Calculated properties

We ran LDA on NiAg2 in Immm (remark: without LO-TO splitting) and found that its ω_max(Γ) is 217 cm-1.
We ran HSEsol on CdHgS2 in P-4m2 and found that its theoretical band gap is 1.15 eV.
We ran PBE on NaLiTaNbO6 in R3 (remark: doubtful: it includes the strain energy of another functional's geometry) and found that its heat of formation is -2.63 eV atom⁻¹.
We ran PBEsol on Ta₂Nb₂AsP₃ in Cm (under biaxial strain of -1.2% in the (010) plane) and found that its strain energy per atom is 4.993 meV/atom and its avg. in-plane stress (+ = tension) is -4.067 GPa.
When RbCuCrN₂ in P4̄m2 is calculated with PBE, the near-Fermi-level density of states (DOS, window half-width ≈ 0.2 eV) is 0.330 states/eV per atom, the degree of spin polarisation around EF is 76.35 % and the max. atomic spin moment ms is 2.056 μ_B.
We ran PBE on Ru11Pt in Pmm2 (+1.5% uniaxial strain along [100]) and found that its near-Fermi-level density of states (DOS, window half-width ≈ 0.4 eV) is 0.918 states/eV per atom, its strain energy per atom is 3.990 meV/atom and its uniaxial stress σ (positive in tension) is 6.270 GPa.
When alpha-MoB₂ in P6/mmm (under biaxial strain of -3% in the (0001) plane) is calculated with PET-OMAD-S (machine-learned potential), the strain energy per atom is 20.25 meV/atom and the avg. in-plane stress (+ = tension) is -13.78 GPa.
When TiNb₂CN₂ in P3̄m1 is calculated with WC, the theoretical band gap is 0.00 eV.
We ran r2SCAN on AlGaAsP in Pmm2 (remark: doubtful) and found that its electron effective mass m* is 0.38 m_e.
We ran PBEsol on CsAlO2 in Fd-3m (+1% biaxial strain in the (001) plane) and found that its cell volume per atom is 16.9 Å3/atom. Measurements on unstrained CsAlO2 (Fd-3m) find a volume of 16.60 Å³/atom (diffraction).
When B₆NP₂As₃ in P3m1 is calculated with PBEsol, the heat of formation is -0.05 eV atom⁻¹.
We ran SevenNet-l3i5 (machine-learned potential) on rock-salt ScN (+2% (001) biaxial strain, out-of-plane dimension fixed) and found that its lowest zone-center optical phonon frequency (negative if imaginary) is 273.3 cm-1.